DFT results

In4GaBN6 in Cm, no. 8 was studied in r²SCAN, where its volume per atom equals 13 A^3/atom. Within LDA, Ga2AlInAsSb3 in Cm is found to have a formation energy of -0.1 eV atom⁻¹. Within GGA-PBE, Al2PAs in R-3m, no. 166 ((0001)-plane biaxial strain: +1%) is found to have a density of states N(E) averaged over approximately E_F ± 0.2 eV of 0.357 states/eV per atom, a Fermi velocity averaged over the Fermi surface of 6.798 10⁵ m/s, an E(ε) − E(0) of 1.660 meV/atom and a mean in-plane normal stress in the tension-positive convention of 1.445 GPa. Ge4Te3Se in R3m, no. 160 was studied in GGA-PBE (remark: doubtful: the gap is so narrow that the bands may be crossed or inverted), where its calculated min. direct gap equals 0.153 eV. LiTl in Fd-3m (on the lattice of LiCd) was studied in r²SCAN, where its density of states N(E) averaged over approximately E_F ± 0.2 eV equals 0.116 states/eV per atom, its elastic stiffness coefficient c11 equals 64.29 GPa, its elastic stiffness coefficient c12 equals 65.73 GPa and its elastic stiffness coefficient c44 equals 29.42 GPa. Within GW (G0W0 from PBE), ScGaN2 in P3m1, no. 156 (in the unit cell of ScAlN2) is found to have a calculated band gap E_g of 3.3 eV. Measurements on Mo3Ga (Pm-3n) at ambient pressure find a volume of 15.05 Å³/atom (35 K, diffraction). Within GGA-PBEsol, A15 Mo3Ga (P = 4.5 GPa) is found to have a volume per atom of 15 A^3/atom. ZrTiSiN in R3m was studied in r²SCAN, where its density of states N(E) averaged over approximately E_F ± 0.2 eV equals 0.516 states/eV per atom and its Fermi velocity averaged over the Fermi surface equals 4.808 10⁵ m/s. BaSrRu2O6 in Amm2, no. 38 ([001]–[010] shear strain: +3%) was studied in GGA-PBEsol, where its mean NN distance equals 2.103 angstrom, its shortest Ba–neighbor distance in the first coordination shell equals 2.640 angstrom and its largest Ba–ligand distance in the first coordination shell equals 2.739 angstrom. In2Ga3N2As3 in Imm2, no. 44 (under uniaxial strain of +0.5% in the [100] direction) was studied in GGA-PBE, where its largest As–ligand distance in the first coordination shell equals 2.606 angstrom and its strain averaged over the two transverse directions equals -0.142 %. Mo2SSe3 in P-3m1 (P-3m1 order with 20% unlike pairs) was studied in PET-OMAD-S+D3(BJ) (machine-learned potential), where its volume per atom equals 18 A^3/atom. TiWS3Se in P3m1, no. 156 was studied in PBE+D3(BJ), where its density of states N(E) averaged over approximately E_F ± 0.2 eV equals 0.278 states/eV per atom. Within GGA-PBE, La6Mn4Pd13 in Im-3m, no. 229 is found to have a formation energy of -0.6 eV atom⁻¹. Within r²SCAN, CdHgSTe in Pmm2, no. 25 ((001)-plane biaxial strain: +1%) is found to have a lattice constant a of 4.474 angstrom, a length of lattice vector b of 4.478 angstrom, a lattice parameter c of 6.093 angstrom, a crystal density of 6.428 g/cm³, a mean NN distance of 2.655 angstrom and a shortest Cd–neighbor distance in the first coordination shell of 2.590 angstrom. Within GGA-PBE, InB3P4 in P-43m, no. 215 is found to have a lowest optical-branch frequency at the BZ center (negative for an imaginary mode) of 133.8 cm^-1. Ta2O5 in Cmmm, no. 65 was studied in LAK (remark: doubtful), where its conduction-band effective mass equals 0.44 mₑ.